Simulation summary

Calculations on rocksalt lanthanum monoselenide with PBEsol yield a volume per atom of 27 Å³/atom. In the lab, LaSe (Fm-3m) shows a volume of 27.60 Å³/atom (diffraction).

Calculations on graphite (carbon) (space group P63/mmc) (ε_[11-20] = -4.5%, uniaxial) with LDA yield a volume per atom of 8 Å³/atom. In the lab, unstrained C (P63/mmc) shows a volume of 8.82 Å³/atom (diffraction).

With WC, we obtain for rhombohedral RbO3Br (space group R3m) ((0001) in-plane biaxial strain of -0.5%) a volume per atom of 18 Å³/atom.

With SevenNet-l3i5 (machine-learned potential), we obtain for tetragonal HfZr2C3 (space group I4/mmm) a volume per atom of 13 Å³/atom.